How well do first-principles methods describe BaDy2PdO5 (P4/mbm)?

Volume. Experiment gives 13.93 Å³/atom (diffraction). Calculations give 13.73 Å³/atom with HSE06 hybrid DFT and 13.79 Å³/atom with r2SCAN meta-GGA.